Computed values

| Crystal | Space group | Case | Method | Mean atomic volume [Å³/atom] | lab value |
|---|---|---|---|---|---|
| MgLiVO4 | Cmcm | at 5 GPa | PBEsol | 10.2 | MgLiVO4 (Cmcm) at ambient pressure: volume 10.80 Å³/atom (293 K, diffraction) |
| HfZrSnS6 | R3 | - | LDA | 21.3 | - |
| Sn5Ge2Si3 | R3m | - | AM05 | 27.9 | - |
| CdHgZn2Se3Te | P1 | - | PBEsol | 26.5 | - |
| AgIn2GaF6 | P-3m1 | - | PET-MAD-S 1.6 (machine-learned potential) | 18.6 | - |
| TaZnGaSi | I-4m2 | - | MACE-MPA-0 (machine-learned potential) | 14.9 | - |
| SrPtZnAl2 | I4mm | - | PBEsol | 19.9 | - |
| Y6In2GaP3 | C2/m | - | N12 | 24.3 | - |
| Hg7S3SeTe3 | R3m | - | HSE06 | 30.3 | - |
| LiAgIn2Se4 | I-4 | - | AM05 | 27.4 | - |
| LaPt2ZnSi2 | P-3m1 | - | r2SCAN+SOC | 18.1 | - |
| AlInGa2N2As2 | Pm | - | r2SCAN | 17.3 | - |
| BaSr5SPo3Te2 | Cm | - | HSE06 | 37.9 | - |
| In3Te4 | R-3m | -0.5% biaxial strain in the (0001) plane | LDA | 29.4 | - |
| BiTeF | P6_3mc | -2% biaxial strain in the (0001) plane | AM05 | 27.4 | - |
| W6AlGa2C3 | Cm | - | HSE06 | 12.9 | - |